First-principles data

| Compound | Space group | Case | Method | Remark | Result | lab value |
|---|---|---|---|---|---|---|
| tetragonal ordered Zn₀.₅Cd₀.₅Te | #115 | - | PBEsol | - | V/N 30.7 Å³ per atom | - |
| orthorhombic intermetallic TiMoAl₄ | #38 | neutral aluminum vacancy defect (VAl) (site 2 of 4), -1% biaxial strain in the (010) plane of the ordered structure, 36-atom supercell, referenced to the pure elements | PET-OMat-S (machine-learned potential) | - | defect formation energy 1.30 eV | - |
| delta-MoN | P63mc | neutral B interstitial, 32-atom cell, Mo-rich | PBE | - | defect formation energy 3.67 eV | - |
| CoFe | P-6m2 | (11-20) surface, 6.1 Å film | r2SCAN | doubtful | γ_surf 3.71 J/m² | - |
| monoclinic In₂GaAl₃N₆ (indium gallium aluminum nitride) | #8 | neutral nitrogen vacancy defect (VN) (next to 3 Al and 1 Ga), periodic cell with 36 atoms | PBEsol | - | average outward relaxation of the first-neighbor shell around the defect 0.051 Å; largest host-atom relaxation distance 0.096 Å | - |
| Hf3Ta3BC5 | Cm | - | PBEsol | - | enthalpy of formation -0.84 eV atom⁻¹ | - |
| (100)-oriented monoclinic intermetallic Fe₃Co₂Pt surface | #10 | thickness t = 6.3 Å | PBE | - | mean NN distance 2.438 Å; slab thickness d between the centres of the outermost atoms 4.206 Å; shortest interatomic distance d_min 2.346 Å | - |
| monoclinic Ta₂PdSe₆ (tantalum palladium selenide) | #12 | - | rev-vdW-DF2 | - | lattice constant a 12.58 Å; lattice parameter b 3.379 Å; c-axis lattice parameter 10.50 Å | a = 12.418, b = 3.369, c = 10.395 Å (layered monoclinic, single crystal, 100 K, synchrotron single-crystal XRD, on the paper's own axes) |
| SiO2 | - | (001) film, about 9 Å thick, with Se for the outermost O | HSEsol | - | calculated direct gap Eg,dir 3.549 eV | - |
| monoclinic Ga₂AlPAs₂ | #8 | - | PBEsol | - | polycrystalline longitudinal sound velocity 5.535 km/s; transverse acoustic velocity vT in polycrystalline form 3.184 km/s; θD from the mean sound velocity 376.4 K | - |
| proustite Ag₃AsS₃ | - | neutral arsenic vacancy defect (VAs), periodic cell with 28 atoms | PBEsol | - | average outward relaxation of the first-neighbor shell around the defect -0.330 Å; largest host-atom relaxation distance 1.293 Å | - |
| TaN (tantalum nitride) | - | (101̄0)-oriented film, about 8 Å thick, with tungsten in place of the outermost tantalum | r2SCAN | - | N(E) within ~0.2 eV of EF 0.707 states/eV per atom | - |
| rhombohedral In₂Ga₂AlP₅ (indium gallium aluminum phosphide) | #160 | (112̄0) facet, thickness t = 4.0 Å | r2SCAN | doubtful: it includes the strain energy of another functional's geometry | γ_surf 0.63 J/m² | - |
| (010)-oriented monoclinic ordered InAs₀.₅Sb₀.₅ surface | #8 | thickness t = 11.4 Å | PBE | doubtful: it includes the strain energy of another functional's geometry | γ_surf 0.25 J/m² | - |
| tetragonal GdYN₂ (gadolinium yttrium nitride) | #123 | - | PET-OMat-S (machine-learned potential) | - | second-order elastic constant C44 109.8 GPa | - |
| cubic KNaSbNbO₆ | #216 | neutral sodium antisite on the niobium site (NaNb), periodic cell with 40 atoms | r2SCAN | - | average outward relaxation of the first-neighbor shell around the defect 0.096 Å; largest host-atom relaxation distance 0.345 Å | - |